Calculated properties

formula  space group  case  method  remark  result  lab value
platinum(IV) selenide  P-3m1  -  B3LYP  it relaxed far from the starting structure; the highest of several in any direction  zone-centre longitudinal optic mode frequency 231 1/cm  -
Ba2InSbSe5  Cmc21  -  LAK  -  atomic volume 32 Å³ per atom  volume = 29.56 Å³/atom (153 K, diffraction)
C15 LaRu2  Fd-3m  -  revPBE  -  magnetization M 0.0 μB per atom  -
cerium monosilicide  Pnma  -  vdW-DF-cx  -  lattice parameter a 8.145 Å; length of lattice vector b 3.851 Å; lattice constant c 5.779 Å  a = 8.3, b = 3.955, c = 5.952 Å (diffraction, on the paper's own axes)
forsterite (dimagnesium silicate)  Pnma  -  B3LYP  -  atomic volume 11 Å³ per atom  volume = 10.34 Å³/atom (diffraction)
AgBiP2Se6  R-3  -  SCAN  -  atomic volume 27 Å³ per atom  volume = 25.30 Å³/atom (293 K, diffraction)
chromium(III) oxide chloride  Pmmn  -  r2SCAN0  -  incompressibility 38 GPa  bulk modulus = 29 GPa (orthorhombic FeOCl-type layered ambient phase, single crystal, single-crystal x-ray diffraction in diamond anvil cell)
CaSiN2  Pbca  -  r²SCAN  -  atomic volume 12 Å³ per atom  volume = 12.11 Å³/atom (150 K, diffraction)
PbCl2-type barium diiodide  -  -  GGA-PBEsol  -  atomic volume 40 Å³ per atom  volume = 42.18 Å³/atom (diffraction)
cubic chromium mononitride  -  structure from r2SCAN relaxation  G₀W₀@r2SCAN+U  -  computed band gap 1.5 eV  -
Sr2Bi2O5  Pnma  -  vdW-DF2  -  computed minimum direct band gap 2.23 eV  -
Cs3Cu2I5  Pnma  -  r²SCAN  -  atomic volume 44 Å³ per atom  volume = 42.61 Å³/atom (diffraction)
Nb5Ge3  I4/mcm  -  HSE  -  lattice parameter a 10.167 Å; lattice constant c 5.094 Å  a = 10.14, c = 5.15 Å (W5Si3 type, phase composition given as NbGe0.54)
gadolinium calcium oxoborate  Cm  -  revPBE  -  orientation-averaged shear modulus G 40.6 GPa; orientation-averaged Young's modulus 106 GPa; polycrystalline Poisson's ratio ν 0.301; elastic constant C11 149 GPa; elastic constant C12 55.0 GPa; elastic constant C13 64.2 GPa  -
chalcopyrite cadmium germanium diphosphide  -  -  revTPSS  -  lattice parameter a 5.774 Å; lattice constant c 10.811 Å  a = 5.741, c = 10.775 Å
1T-platinum(IV) sulfide  -  -  B3LYP  it relaxed far from the starting structure  formation enthalpy -0.4 eV atom⁻¹  formation enthalpy = -108.8 kJ/mol